Formula & Space group & Case & Theory & Formation enthalpy [eV atom⁻¹] & experiment \\
\hline
tetragonal PdRe$_{2}$Ta$_{14}$Se$_{2}$ & I4/mmm & - & r²SCAN & -0.30 & - \\
tetragonal PbCaTe$_{2}$ & P4/mmm & - & r²SCAN+rVV10 & -1.20 & - \\
TlMo6Se8 & R-3 & - & r²SCAN & -0.60 & - \\
NaAlMo2O8 & P-3m1 & - & r²SCAN & -2.40 & - \\
rhombohedral Au$_{3}$Pd$_{7}$La$_{2}$ & R3m & non-spin-polarized & r²SCAN+rVV10 & -0.63 & - \\
cubic Hg$_{2}$RbF$_{6}$ & Fm-3m & - & r²SCAN & -1.78 & - \\
WSBr & F-43m & - & r²SCAN+rVV10 & -0.71 & - \\
TaV2O6 & P42/mnm & - & r²SCAN+rVV10 & -2.88 & - \\
orthorhombic In$_{3}$Rh$_{4}$Ce & Cmmm & - & PBE & -0.52 & - \\
ZrTi2 & P63/mmc & - & PBE & 0.13 & - \\
triclinic MoVFeO$_{7}$ & P-1 & - & PBE & -1.92 & - \\
monoclinic cobalt metagermanate & - & - & r²SCAN+U & -1.67 & - \\
MgCu2-type Ru$_{2}$Th & - & - & r²SCAN & -0.30 & formation enthalpy -86.5 kJ/mol (give or take 0.017, by direct synthesis calorimetry) \\
orthorhombic GaFeMnO$_{4}$ & Imma & - & r²SCAN & -1.92 & - \\
orthorhombic ZnNiFe$_{4}$B$_{4}$ & Pmm2 & - & r²SCAN & -0.20 & - \\
V2ReO6 & P-31m & - & r²SCAN & -2.27 & - \\
monoclinic Ni$_{4}$BaSe$_{6}$ & C2/m & - & r²SCAN & -0.65 & - \\
monoclinic tungsten diphosphide (WP$_{2}$) & C2/m & - & PBE & -0.39 & - \\
rhombohedral Al$_{2}$YLaO$_{6}$ & R32 & - & HSE06 & -3.42 & - \\
orthorhombic Fe$_{2}$CsF$_{6}$ & Imma & - & r²SCAN+U & -2.76 & - \\
cubic Ag$_{4}$SiSe$_{4}$ & P-43m & - & r²SCAN & -0.17 & - \\
hexagonal zinc indium sulfide (ZnIn$_{2}$S$_{4}$) & P6$_{3}$mc & - & r²SCAN+rVV10 & -0.76 & - \\
FeCo2B & I-4 & - & PBE & -0.19 & - \\
orthorhombic silica (SiO$_{2}$) & Fdd2 & - & PBE & -2.77 & SiO2 (alpha, P3121): formation enthalpy -910.94 kJ/mol (298 K) \\
tetragonal PtNaSi$_{3}$ & I4mm & - & r²SCAN & -0.32 & - \\
monoclinic WCrCl$_{6}$ & P2/m & - & r²SCAN+U & -1.19 & - \\
hexagonal LaKSi & P6$_{3}$/mmc & - & r²SCAN & -0.32 & - \\
hexagonal AuBaSb & P6$_{3}$/mmc & - & PBE & -0.94 & - \\
RbC3F & R-3m & - & r²SCAN+rVV10 & -1.06 & - \\
trigonal VNbCP & P-3m1 & - & r²SCAN & -0.80 & - \\
tetragonal Tl$_{3}$CdCs & I4mm & - & r²SCAN & -0.10 & - \\
tetragonal AuLiCs$_{2}$F$_{6}$ & P4/mmm & - & r²SCAN & -2.28 & - \\